InAl5PSb5 [P3m1] | PBEsol | VRH shear modulus G: 27.40 GPa | Hill-averaged Young's modulus: 70.41 GPa | elastic tensor component C11: 94.07 GPa | elastic tensor component C12: 37.10 GPa | elastic tensor component C13: 30.32 GPa | elastic tensor component C33: 107.0 GPa
SnZn3S2Se2 [Cmm2] | PBEsol+D3(BJ) (remark: doubtful: it relaxed to a cell whose proportions differ from the given one's by over 8%) | B_0: 56 GPa
ZrPt3S4Se4 [P3m1], at 1 GPa | HSE06+D3(BJ) | electronic density of states near the Fermi level (within about 0.4 eV): 0.076 states/eV per atom
Pd2AuIn4 [C2/m] | AM05 | electronic density of states near the Fermi level (within about 0.2 eV): 0.401 states/eV per atom
MgMoN₂ (magnesium molybdenum nitride) [R3̄m], on the lattice of MgTiN2 | r2SCAN | Debye characteristic temperature from elastic data: 776.6 K
TiZnPt₁₀P₂ (titanium zinc platinum phosphide) [I4/mmm] | PET-MAD-S 1.6 (machine-learned potential) | elastic tensor component C44: 58.71 GPa | VRH Poisson's ratio: 0.345 | longitudinal wave speed c_L in a polycrystal: 4.238 km s⁻¹ | polycrystalline transverse sound velocity: 2.063 km s⁻¹ | Debye characteristic temperature from elastic data: 279.1 K
stannite-type Cu₂HgGeS₄, -3% biaxial strain in the (110) plane, other dimensions held | PBEsol | E_strained − E_unstrained: 21.47 meV atom⁻¹ | mean in-plane normal stress in the tension-positive convention: -6.290 GPa
wurtzite mercury(II) sulfide | vdW-DF-cx | VRH shear modulus G: 9.19 GPa | Hill-averaged Young's modulus: 26.23 GPa | energy relative to the P3221 phase: 53.06 meV atom⁻¹ | polycrystalline transverse sound velocity: 1.115 km s⁻¹ | Debye characteristic temperature from elastic data: 127.1 K [measured: HgS (cinnabar, P3121): transverse speed of sound = 1.27 km/s; HgS (phase not stated): Debye temperature = 152 K (calorimetric, extrapolated to 0 K)]
V₃Mn₂ReCo₃Pt₃ [P1̄], -1.5% biaxial strain in the (100) plane | PBEsol (remark: doubtful) | V/N: 12.2 Å^3/atom
Bi₆O₈S [R3̄], at 10 GPa | OFR2 | calculated bandgap energy: 1.73 eV
H₂GaCl₅ [P1] | LDA (remark: doubtful) | m_h* (harmonic average over directions): 5.186 m0
Mg₆O₅Se [C2/m] | MACE-MPA-0 (machine-learned potential) | V/N: 11.4 Å^3/atom
Hf₂ZrNbS₈ (hafnium zirconium niobium sulfide) [P3m1] | r²SCAN+D3(BJ) | formation energy: -1.70 eV per atom
LiAg₂TaSe₄ (lithium silver tantalum selenide) [Ima2] | PBEsol | V/N: 24.5 Å^3/atom
antiperovskite Ca₃SnO [Pm3̄m], at 1 GPa | mBEEF | V/N: 22.6 Å^3/atom [measured: Ca3SnO (Pm-3m) at ambient pressure: volume = 22.59 Å³/atom (diffraction)]
Ga6AlN3As4 [Imm2], +1.12% shear strain between [010] and [001] | MACE-MPA-0 (machine-learned potential) | E_strained − E_unstrained: 0.283 meV atom⁻¹ | shear stress τ: 0.451 GPa